r²SCAN predicts that Al5P3Sb2 (space group R3m) (remark: without LO-TO splitting) has a maximum zone-center phonon frequency (no LO-TO splitting) of 456 1/cm.
PBEsol predicts that BaO6Os2 (space group P-31m) (remark: without LO-TO splitting) has a maximum zone-center phonon frequency (no LO-TO splitting) of 662 1/cm.
HSE06 gives Ca2Rh2Zn (space group Immm) (remark: without LO-TO splitting) a maximum zone-center phonon frequency (no LO-TO splitting) of 230 1/cm.
rVV10 predicts that GeSe2 (space group P6_3mc) (under biaxial strain of -1.5% in the (0001) plane) (remark: without LO-TO splitting) has a maximum zone-center phonon frequency (no LO-TO splitting) of 250 1/cm.
r²SCAN gives Cs3CuF6 (space group P-1) (pressurized to 6 GPa) (remark: without LO-TO splitting) a maximum zone-center phonon frequency (no LO-TO splitting) of 547 1/cm.
PBEsol gives BCNb2 (space group Amm2) (remark: without LO-TO splitting) a maximum zone-center phonon frequency (no LO-TO splitting) of 615 1/cm.
PBEsol gives BaCuSn (space group P-6m2) (lattice parameters set to BaAuSn values) (remark: without LO-TO splitting) a maximum zone-center phonon frequency (no LO-TO splitting) of 120 1/cm.
r2SCAN+D4 gives BaBrLuO6 (space group P312) (lattice parameters set to BaLuO6I values) (remark: without LO-TO splitting) a maximum zone-center phonon frequency (no LO-TO splitting) of 608 1/cm.
r²SCAN gives NbO6SnTa (space group Cm) (under biaxial strain of +1% in the (001) plane) (remark: without LO-TO splitting) a maximum zone-center phonon frequency (no LO-TO splitting) of 844 1/cm.
As measured, BeTe (F-43m) has a highest zone-centre phonon of 461 cm⁻¹ (film, Raman scattering). r2SCAN+D3(BJ) predicts that BeTe (space group R-3m) (remark: without LO-TO splitting) has a maximum zone-center phonon frequency (no LO-TO splitting) of 476 1/cm.
HISS predicts that Cu2MgSr (space group R-3m) (remark: without LO-TO splitting) has a maximum zone-center phonon frequency (no LO-TO splitting) of 279 1/cm.
r²SCAN gives Ga2Al2PN3 (space group Pmm2) (remark: without LO-TO splitting) a maximum zone-center phonon frequency (no LO-TO splitting) of 686 1/cm.
PBEsol gives Al2O9Sr3Ti (space group P-3m1) (under biaxial strain of +1% in the (0001) plane, other dimensions fixed) (remark: without LO-TO splitting) a maximum zone-center phonon frequency (no LO-TO splitting) of 729 1/cm.
LDA gives Cd3Hg2S4Te (space group Imm2) (remark: without LO-TO splitting) a maximum zone-center phonon frequency (no LO-TO splitting) of 278 1/cm.
PBEsol gives B2O4Sr (space group Cccm) (lattice parameters set to CaB2O4 values) (remark: without LO-TO splitting) a maximum zone-center phonon frequency (no LO-TO splitting) of 1256 1/cm.
r²SCAN predicts that arsenopyrite-type AsFeTe (under uniaxial strain of -3% in the [010] direction) (remark: without LO-TO splitting) has a maximum zone-center phonon frequency (no LO-TO splitting) of 337 1/cm.
r²SCAN gives Au4Ga3Hf4In (space group P-43m) (pressurized to 2 GPa) (remark: without LO-TO splitting) a maximum zone-center phonon frequency (no LO-TO splitting) of 198 1/cm.
r²SCAN predicts that Fe2LaSi2 (space group I4/mmm) (remark: doubtful; without LO-TO splitting) has a maximum zone-center phonon frequency (no LO-TO splitting) of 428 1/cm.
MACE-MPA-0 (machine-learned potential) predicts that CN3Ta2V2 (space group P3m1) (remark: without LO-TO splitting) has a maximum zone-center phonon frequency (no LO-TO splitting) of 509 1/cm.
SG4 gives Zn2ZrN2 (space group P-3m1) (remark: without LO-TO splitting) a maximum zone-center phonon frequency (no LO-TO splitting) of 513 1/cm.
optB88-vdW gives I2Sr2Te (space group P-3m1) (remark: without LO-TO splitting) a maximum zone-center phonon frequency (no LO-TO splitting) of 158 1/cm.
PET-OMat-S (machine-learned potential) predicts that Al2NaRbSi2 (space group P4mm) (remark: without LO-TO splitting) has a maximum zone-center phonon frequency (no LO-TO splitting) of 365 1/cm.
HSE06 predicts that CuIrNi (space group I4mm) (lattice parameters set to CoNiCu values) (remark: without LO-TO splitting) has a maximum zone-center phonon frequency (no LO-TO splitting) of 287 1/cm.
PET-OMat-S (machine-learned potential) predicts that Ca2NiRhZn (space group Imm2) (remark: without LO-TO splitting) has a maximum zone-center phonon frequency (no LO-TO splitting) of 210 1/cm.
PBEsol predicts that AsBa2NZn (space group P2_1/m) (remark: without LO-TO splitting) has a maximum zone-center phonon frequency (no LO-TO splitting) of 541 1/cm.
SevenNet-0 (machine-learned potential) gives Ag2P2Sr (space group I4/mmm) (remark: without LO-TO splitting) a maximum zone-center phonon frequency (no LO-TO splitting) of 385 1/cm.
vdW-DF2 predicts that Cl4K2S (space group I4/mmm) (remark: without LO-TO splitting) has a maximum zone-center phonon frequency (no LO-TO splitting) of 227 1/cm.
HSE06 predicts that BaGaSc (space group P4/nmm) (remark: without LO-TO splitting) has a maximum zone-center phonon frequency (no LO-TO splitting) of 200 1/cm.
r²SCAN gives AuBiSn (space group F-43m) (remark: without LO-TO splitting) a maximum zone-center phonon frequency (no LO-TO splitting) of 88 1/cm.
PBEsol predicts that B4Cr (space group Immm) (under uniaxial strain of +0.8% in the [100] direction) (remark: without LO-TO splitting) has a maximum zone-center phonon frequency (no LO-TO splitting) of 958 1/cm.
LDA gives K2TeCl4 (space group I4/mmm) (remark: without LO-TO splitting) a maximum zone-center phonon frequency (no LO-TO splitting) of 261 1/cm.
PET-OMat-S (machine-learned potential) predicts that AgAu2NaSe2 (space group C2/m) (remark: without LO-TO splitting) has a maximum zone-center phonon frequency (no LO-TO splitting) of 233 1/cm.